DFT results

orthorhombic Y₂CoRu₃P₄ (space group No. 21) (-1% isotropic strain within the (001) plane) was studied in DFT-r2SCAN, where its volume equals 14.8 Å³/atom.

orthorhombic ordered In₀.₂Ga₀.₈N (space group No. 44) (lattice fixed to that of InAl₄N₅) was studied in DFT-r2SCAN, where its theoretical band gap Eg equals 1.74 eV. Measurements on In0.2Ga0.8N (alloy, P63mc) find a band gap of 2.66 eV (film, 45 nm, band-edge photoluminescence peak).

Within DFT-r2SCAN, tetragonal MoRu₄Al₃ (space group No. 123) (remark: without LO-TO splitting) is found to have an ω_max(Γ) of 378 cm^-1.

Within DFT-HSE06, Ba2InAuAs2 (space group P-6m2) (on the lattice of Ba2AgAuAs2) is found to have a theoretical band gap Eg of 0.00 eV.

Within DFT-PBEsol, triclinic SrAuF₅ (space group No. 2) is found to have an E_form of -2.27 eV/atom.

M'-LuTaO4 (space group P2/c) was studied in DFT-PBEsol, where its volume equals 11.7 Å³/atom. In experiments on it, the volume is 11.92 Å³/atom (diffraction).

trigonal MoRuIrO₆ (space group No. 156) was studied in DFT-HSE06, where its theoretical band gap Eg equals 0.00 eV.

Within HSE06+D3, orthorhombic ICl (space group No. 63) is found to have a theoretical band gap Eg of 2.82 eV.

tetragonal LaPtAl₃ (space group No. 107) was studied in BLYP, where its electronic density of states near the Fermi level (within about 0.2 eV) equals 0.533 states/eV per atom.

Within optB88-vdW, Rb4KH5 (space group R-3m) is found to have a theoretical smallest valence-to-conduction band gap at the same k-point of 2.739 eV.

orthorhombic InGa₂AlSb₄ (space group No. 38) (-1% isotropic strain within the (100) plane) was studied in DFT-r2SCAN (remark: without LO-TO splitting), where its ω_max(Γ) equals 318 cm^-1.

Within DFT-HSE06, tetragonal ZrGaCd₂ (space group No. 139) is found to have a theoretical band gap Eg of 0.00 eV.